Mn3WO6 [R-3] | TASK (remark: not the ground state) | hole mass (harmonic mean over directions) 2.420 m_e | largest spin moment on one atom 4.593 μB [lab value: Mn3WO6 (Ni3TeO6-type, R3): ordered moment 4.2 μB (for Mn, 5 K, neutron powder diffraction)]
tetragonal Mg2SeS [P-4m2], uniaxial strain ∥ [100]: -3%, transverse dimensions constant | mBEEF (remark: doubtful) | hole mass (harmonic mean over directions) 0.704 m_e